DFT results

compound  symmetry  method  calculated band gap [eV]  experiment
Li2PtO3  C2/m  HSE06  3.7  band gap = 2.3 eV (UV-visible reflectance)
CuPtTi  P4/nmm  N12  0.0  -
Ga4N3P  I-42m  HSE06  1.8  -
Co<sub>4</sub>MoHf  F-43m  HSE06  0.0  -